Within HSE06 hybrid DFT, substitutional Cd on the Ga site (Cd_Ga) in 2H-GaS (biaxial ε_∥ = -2.25% on (0001), doping level 1/16) is found to have a calculated largest gap near E_F of 1.889 eV, a calculated HOMO-LUMO energy gap ΔE_HL of 0.000 eV, a cell spin magnetic moment of 0.986 μ_B and a largest single-site spin moment (m_max) of 0.123 μ_B. Experimentally, undoped GaS (beta polytype, hexagonal, P63/mmc) has a band gap of 2.59 eV (77 K).
RhCo2Ni2 in Immm, #71 was studied in DFT (PBEsol), where its mean density of states in a window of roughly ±0.4 eV centred on E_F equals 1.290 states/eV per atom, its spin polarization near the Fermi level equals -42.26 %, its largest single-site spin moment (m_max) equals 1.705 μ_B and its ΔE_mix vs. Immm RhCo4 and Immm RhNi4 equals -5.939 meV per atom.
a (11-20)-oriented InAl2P3 surface in P3m1, #156 (film thickness 4.0 Å) was studied in DFT (PBE), where its VBM depth below vacuum equals 5.9 eV.
Na4AgCl5 in Immm was studied in DFT (PBE), where its calculated smallest valence-to-conduction band gap at the same k-point equals 3.034 eV.
A 2D slab of Nb4Se3S5 was studied in rSCAN (remark: doubtful), where its mean density of states in a window of roughly ±0.4 eV centred on E_F equals 0.650 states/eV per atom.
Within PBE+D3(BJ), a 2D slab of Hf3S5Te in Cm, #8 (number of layers: 2) is found to have a cleavage energy of 0.4 J/m^2.
A (110)-cut slab of RuAl (thickness of about 12 Å, with substitution of the outermost Al by Mg) was studied in r2SCAN meta-GGA, where its mean density of states in a window of roughly ±0.2 eV centred on E_F equals 0.998 states/eV per atom.
Within DFT (PBEsol), BaFe2Al9 in P6/mmm (remark: doubtful) is found to have a mean density of states in a window of roughly ±0.4 eV centred on E_F of 0.531 states/eV per atom.